Simulation summary

At the HSE06 level, cubic ScSr$_{2}$SbO$_{6}$ [No. 225] shows a calculated band gap of 5.82 eV.

According to HSE06, hexagonal ZnLiSb [No. 186] has a calculated band gap of 1.03 eV.

At the HSE06 level, K2TiF6 [P-3m1, no. 164] shows a calculated band gap of 7.14 eV.

At the r2SCAN level, hexagonal PbHf$_{2}$C [No. 194] shows a calculated band gap of 0.00 eV.

As measured, AlZrNi2 (Fm-3m) has a band gap of 0 eV (Heusler, a metal, no gap). According to r2SCAN, L21 AlZrNi$_{2}$ has a calculated band gap of 0.00 eV.

At the HSE06 level, elpasolite AlKCs$_{2}$F$_{6}$ [No. 225] shows a calculated band gap of 9.20 eV.

When KSbS2 (C2/c) is measured, the band gap is 1.67 eV (polycrystal, 300 K, database entry flagged as not calculated). According to HSE06, KSbS2 [C2/c] has a calculated band gap of 2.21 eV.

At the DD-r2SCANH with spin-orbit coupling level, rhombohedral LaTlSe$_{2}$ [No. 166] shows a calculated band gap of 2.45 eV.

At the r2SCAN level, Sr2AlNbO6 [Fm-3m] shows a calculated band gap of 3.48 eV.

In experiments on K2SiF6 (Fm-3m), the optical gap is 9.6 eV (powder, 7.3 K, exciton peak in synchrotron VUV luminescence excitation spectrum). At the HSE06 level, cubic K2SiF6 [Fm-3m] shows a calculated band gap of 10.14 eV.

According to HSE06, cubic LuLiCs$_{2}$Br$_{6}$ [No. 225] has a calculated band gap of 5.63 eV.

At the HSE06 level, trigonal SnCs$_{2}$F$_{6}$ [No. 164] shows a calculated band gap of 8.11 eV.